DFT results

KAgIn2Se2 (space group P-3m1), (11-20) surface, 4.1 Å film by SevenNet-0 (machine-learned potential) => surface formation energy 0.24 J/m²
tetragonal TlNi2S2 (space group I4/mmm, #139), substitutional Cl impurity at the S site (Cl_S), 1 out of 10 by DFT-PBE => DOS near EF (about ±0.4 eV) 0.668 states/eV per atom
In3AlO6 (space group R3) by DFT-PBE => theoretical electronic band gap 1.56 eV
La2BiO2 (space group I4/mmm), Pb substituting for Bi, 1 in 5 by DFT-PBEsol => DOS near EF (about ±0.4 eV) 0.210 states/eV per atom
orthorhombic MoW3Ta2 (space group Cmm2, #35), (010) slab, d_slab = 4.5 Å by optB88-vdW (remark: doubtful: it includes the strain energy of another functional's geometry) => surface formation energy 3.01 J/m²
monoclinic Al4P3As (space group Cm, #8), (010) slab, d_slab = 5.9 Å by PBE+D3(BJ) => electron affinity (EA) 5.16 eV
triclinic Li7NaB4O10 (space group P1, #1) by MACE-MPA-0 (machine-learned potential) => Debye temperature ΘD from the average sound velocity 548.1 K
monoclinic InPt4Sb (space group C2/m, #12) by DFT-PBEsol => unit cell dimension a 8.458 Å, unit cell dimension b 3.951 Å, lattice constant c 7.715 Å, crystallographic density Dx 14.79 g/cm^3, mean distance to the closest neighbouring atom 2.670 Å, β (conventional cell) 117.7 deg
trigonal MoTiC (space group P3m1, #156), (11-20) slab, d_slab = 4.5 Å by DFT (LDA) => vacuum work function 3.83 eV
rhombohedral GaS (space group R-3m, #166), freestanding sheet, 1L by DFT (LDA) => valence band maximum below the vacuum level 6.32 eV; vs observed: GaS (P63/mmc): ionisation energy = 6.5 eV
Mn2CrO6, substitutional vanadium impurity at the Cr site in a sheet, 1 out of 4 by DFT-PBE (remark: doubtful) => substitution energy E_sub -1.51 eV
cubic GaAl3P4 (space group P-43m, #215), neutral vacant Al site (Va_Al), periodic cell with 32 atoms by PBE+D4 (remark: doubtful: the moment doesn't fit the electron count, so bands are partly filled on this k-mesh) => M_tot per cell 1.889 μB, largest single-site spin moment (m_max) 0.383 μB
Ga2TeSe (space group P63mc) by DFT (LDA) => mean atomic volume 26.2 Å³ per atom
Na2ClF (space group P4/mmm) by hybrid DFT (HSE06) => theoretical electronic band gap 6.84 eV
orthorhombic TiWO4 (space group Pmma, #51), (100) slab, d_slab = 7.9 Å by DFT (r2SCAN) => theoretical electronic band gap 0.00 eV
cubic BAs (space group F-43m), (110) surface, 10.2 Å film by DFT (LDA) => electron affinity (EA) 4.85 eV
chalcopyrite AgInS2 (space group I-42d), (110) surface, 4.2 Å film by HSE06@PBE => electron affinity (EA) 3.80 eV
delta-GaSe (space group P63mc, #186), freestanding sheet, 2-layer by DFT (LDA) => valence band maximum below the vacuum level 5.68 eV; vs observed: GaSe (phase not stated): ionisation energy = 5.4 eV
cubic WIn3 (space group Fm-3m, #225) by DFT-PBE (remark: doubtful: the cell and its end members may not have kept one structure) => ΔE_mix vs. Im-3m W and Im-3m In 906.2 meV atom⁻¹
cubic InNi2Mn (space group Fm-3m, #225), neutral Ni antisite on the Mn site (Ni_Mn), 32 atoms per supercell, pure elements as reference by DFT-PBE => formation enthalpy 0.33 eV
monoclinic WMoSe4 (space group C2/m, #12), freestanding sheet, 1L by HSE06@PBE => theoretical Eg (direct) 2.061 eV; vs observed: bulk WMoSe4 (alloy, P63/mmc): smallest direct gap = 1.56 eV (optical absorption at room temperature)
trigonal SnCs2F6 (space group P-3m1, #164), (11-20) slab, d_slab = 9.4 Å by HSE06@PBE => theoretical Eg (direct) 7.553 eV
tetragonal Ni2ScSi2 (space group I4/mmm, #139) by DFT-PBE => DOS near EF (about ±0.2 eV) 0.695 states/eV per atom
Mo, (001) film, about 8 Å thick by DFT-PBE => DOS near EF (about ±0.2 eV) 1.431 states/eV per atom